Calculated properties

compound; symmetry; case; theory; result; observed
MoReS₃Se; P3m1, trigonal; +3% biaxial strain in the (0001) plane; DFT (r2SCAN); N(E) within ~0.2 eV of E_F 0.577 states/eV per atom; -
CsCl-type AlRu; -; -; DFT (PBEsol); "N(E) within ~0.2 eV of E_F 0.780 states/eV per atom; average v_F 5.647 10⁵ m/s; G_VRH 115.1 GPa; modulus of elasticity (Hill average) 293.9 GPa; single-crystal elastic constant C11 338.0 GPa; single-crystal elastic constant C12 160.0 GPa"; shear modulus = 106 GPa (polycrystal, experimental column of Table 8), Young's modulus = 267 GPa
Ti₄TeS₃; P-6m2, hexagonal; -; PW91; N(E) within ~0.2 eV of E_F 0.668 states/eV per atom; -
SbGaP2; P3m1; -; vdW-DF-cx; N(E) within ~0.2 eV of E_F 0.368 states/eV per atom; -